Compound & Symmetry & Case & Functional & Remark & Highest-frequency Γ mode without LO–TO splitting [1/cm] & measured \\
\hline
MgPbTi$_{2}$O$_{6}$ & I4mm, No. 107 & - & DFT (PBE) & without LO-TO splitting & 826 & - \\
LiIn & Fd-3m & - & PET-OMAD-S (machine-learned potential) & without LO-TO splitting & 279 & - \\
LaSb & Fm-3m, No. 225 & constrained to the ErSb lattice & PET-OMat-S (machine-learned potential) & without LO-TO splitting & 162 & - \\
MgZnSe2 & P3m1 & -0.5% uniaxial strain along [1-100] & MACE-MPA-0 (machine-learned potential) & without LO-TO splitting & 273 & - \\
HAlO2 & Cmc21 & +0.8% biaxial strain in the (010) plane & PBE+D3(BJ) & without LO-TO splitting & 3071 & unstrained HAlO2 (boehmite, orthorhombic, Cmc21): highest zone-centre phonon = 3290 cm⁻¹ (powder, 300 K, FTIR) \\
PbSiGe$_{2}$ & P-4m2, No. 115 & - & PET-MAD-S 1.6 (machine-learned potential) & without LO-TO splitting & 355 & - \\
InGaN$_{2}$ & P-4m2, No. 115 & - & PET-OMat-S (machine-learned potential) & without LO-TO splitting & 589 & - \\
NbSeTe & P-3m1 & - & PBE+D3(BJ) & without LO-TO splitting & 267 & - \\
Si2GeSn & P3m1 & +3% biaxial strain in the (0001) plane, other dimensions held & GFN1-xTB (tight binding) & without LO-TO splitting & 351 & - \\
Li$_{2}$PdAg & Fm-3m, No. 225 & - & PET-MAD-S 1.6 (machine-learned potential) & without LO-TO splitting & 412 & - \\
double perovskite Cs₂NaBiF₆ & - & - & PBE+U & without LO-TO splitting & 452 & - \\
TaRuCoPt & P4mm, No. 99 & - & PET-OMat-S (machine-learned potential) & without LO-TO splitting & 186 & - \\
AgNi$_{2}$In & F-43m, No. 216 & - & DFT (PBEsol) & without LO-TO splitting & 203 & - \\
LiRuZn$_{2}$ & Fm-3m, No. 225 & - & PET-OMAD-S (machine-learned potential) & without LO-TO splitting & 405 & - \\
In$_{2}$GaAlO$_{6}$ & P-6m2, No. 187 & P = 8 GPa & r2SCAN meta-GGA & without LO-TO splitting & 783 & - \\
ReO3-type WO$_{3}$ & - & +0.5% (001) biaxial strain & DFT (PBE) & without LO-TO splitting & 559 & - \\
α-Mg$_{3}$Sb$_{2}$ & - & - & MACE-MPA-0+D3(BJ) (machine-learned potential) & without LO-TO splitting & 250 & - \\
cinnabar-type HgO & - & +0.75% (0001) biaxial strain & PBE+D3(BJ) & without LO-TO splitting & 552 & - \\
In$_{6}$N$_{5}$P & Cm, No. 8 & - & SevenNet-0 (machine-learned potential) & without LO-TO splitting & 471 & - \\
NiAs-type TiAs & - & +0.8% (0001) biaxial strain & r2SCAN meta-GGA & without LO-TO splitting & 266 & - \\
In2GaSb3 & P3m1 & - & DFT-LDA & without LO-TO splitting & 210 & - \\
MoSTe & R3m, No. 160 & +3% equibiaxial strain in (0001), other strain components zero & PBE+D3(BJ) & without LO-TO splitting & 395 & - \\
Zr$_{4}$MoN$_{5}$ & R-3m, No. 166 & - & MACE-MPA-0 (machine-learned potential) & without LO-TO splitting & 458 & - \\
CaPbTi$_{2}$O$_{6}$ & Pmm2, No. 25 & - & DFT (PBEsol) & without LO-TO splitting & 746 & - \\